Ni2Ag2Sn3 [No. 38] | vdW-DF2 | V/N 22.5 Å³/atom
Ta2WRu4Co [No. 12] | PET-OMat-S (machine-learned potential) (remark: without LO-TO splitting) | top zone-centre optical mode 230 cm-1
HfZrTiN3 [No. 10] | optB88-vdW | electronic DOS in a window of about ±0.4 eV centered on the Fermi energy 0.353 states/eV per atom
TaHf7N4 [No. 156], biaxial ε∥ = -1.6%, (0001) plane | DFT-HSE06 | electronic DOS in a window of about ±0.4 eV centered on the Fermi energy 0.428 states/eV per atom | elastic strain energy 11.20 meV/atom | average of the two in-plane principal stresses (tension taken as positive) -7.485 GPa
TiCo4Ge3 [No. 139], biaxial ε∥ = -2.4%, (001) plane | PET-OMat-S (machine-learned potential) | elastic strain energy 2.272 meV/atom | average of the two in-plane principal stresses (tension taken as positive) -1.219 GPa
Cu2CoSnSe4 [I-42m] | DFT (LDA) (remark: doubtful: it includes the strain energy of another functional's geometry) | formation energy from the elements -0.05 eV/atom
chalcopyrite CuBS2, biaxial ε∥ = +1.6%, (100) plane | DFT-PBEsol | hole effective mass (harmonic mean over directions) 0.630 m₀ | elastic strain energy 3.776 meV/atom | average of the two in-plane principal stresses (tension taken as positive) 2.819 GPa
Sc4RuCo [No. 97], at a pressure of 4 GPa | DFT-HSE06 | V/N 18.5 Å³/atom
CsKHgPb [Ama2] | DFT-PBEsol | calculated minimum direct band gap 0.504 eV
Ca2Au5Al2 [P4/mmm], +1% biaxial strain in the (100) plane | DFT-r2SCAN | elastic strain energy 1.538 meV/atom | average of the two in-plane principal stresses (tension taken as positive) 0.971 GPa
CdHfF6 [No. 123], ordered P4/mmm structure with 33% unlike-atom pairs | PET-OMAD-S (machine-learned potential) | ΔE relative to the Fm-3m configuration 248.1 meV/atom
MgZn5Se6 [No. 156] | DFT-PBEsol | calculated band gap Eg 1.33 eV
α-tantalum hemicarbide [No. 164], biaxial ε∥ = +1.5%, (11-20) plane | PET-OMat-S (machine-learned potential) | V/N 14.2 Å³/atom; vs experimental value: unstrained Ta2C (P-3m1): volume 13.77 Å³/atom (293 K, diffraction)
Ni7Ag [No. 225] | RPA@PBEsol (remark: doubtful: it includes the strain energy of another functional's geometry) | formation energy from the elements 0.08 eV/atom
In5AlP2As4 [No. 99], +2% uniaxial strain parallel to [110] | DFT-PBEsol | lattice parameter along the a axis 3.945 angstrom | lattice constant c 16.59 angstrom | crystal density 6.196 g/cm^3 | average nearest-neighbor distance ⟨dNN⟩ 2.679 angstrom | distance from aluminum to the closest atom in its first coordination shell 2.538 angstrom | maximum first-shell Al–neighbour separation r_max 2.822 angstrom
silver bismuth sulfide (AgBiS2) [No. 99] | HSEsol | V/N 22.4 Å³/atom; vs experimental value: AgBiS2 (P-3m1): volume 22.79 Å³/atom (diffraction)